Calculations on trigonal HgTe (mercury telluride) [P3$_{2}$21] (+1% (0001) biaxial strain) with PBE (remark: without LO-TO splitting) yield a highest zone-center phonon of 170 cm-1. In the lab, HgTe (zinc blende, F-43m) shows a highest zone-centre phonon of 116 cm⁻¹ (film, 1.5 K, resonant Raman scattering).
With PET-OMat-S (machine-learned potential), we obtain for rhombohedral NiCoLuO$_{4}$ [R3m] (remark: without LO-TO splitting) a highest zone-center phonon of 648 cm-1.
Calculations on hexagonal LaH$_{2}$F [P6/mmm] (+1% [11$\bar{2}$0] uniaxial strain) with PBEsol (remark: without LO-TO splitting) yield a highest zone-center phonon of 1118 cm-1.
With SevenNet-0+D3(BJ) (machine-learned potential), we obtain for orthorhombic NaPF$_{4}$ [Cmcm] (remark: without LO-TO splitting) a highest zone-center phonon of 680 cm-1.
Calculations on rhombohedral HfMg$_{2}$SiO$_{6}$ [R3] with SevenNet-0 (machine-learned potential) (remark: without LO-TO splitting) yield a highest zone-center phonon of 691 cm-1.
Calculations on orthorhombic NiCoRuSi$_{6}$ [Imm2] with MACE-MPA-0 (machine-learned potential) (remark: without LO-TO splitting) yield a highest zone-center phonon of 372 cm-1.
With GFN1-xTB (tight binding), we obtain for CuPt-ordered Ga$_{0.5}$Al$_{0.5}$As [R3m] (remark: without LO-TO splitting) a highest zone-center phonon of 323 cm-1.
Calculations on an isolated sheet of MoS$_{2}$ (molybdenum disulphide) with PBE (remark: without LO-TO splitting) yield a highest zone-center phonon of 459 cm-1.
Calculations on hexagonal ZrTaSe$_{2}$ [P$\bar{6}$m2] with SevenNet-0 (machine-learned potential) (remark: without LO-TO splitting) yield a highest zone-center phonon of 244 cm-1.
With PET-OMat-S (machine-learned potential), we obtain for monoclinic NiSrSi$_{2}$O$_{6}$ [C2/c] (remark: without LO-TO splitting) a highest zone-center phonon of 997 cm-1.
With MACE-MPA-0 (machine-learned potential), we obtain for hexagonal ordered Ta$_{0.5}$Nb$_{0.5}$C [P$\bar{6}$m2] (remark: without LO-TO splitting) a highest zone-center phonon of 479 cm-1.
With MEAM (force field), we obtain for Mn3FeCo12 [P4/mmm] (remark: without LO-TO splitting) a highest zone-center phonon of 275 cm-1.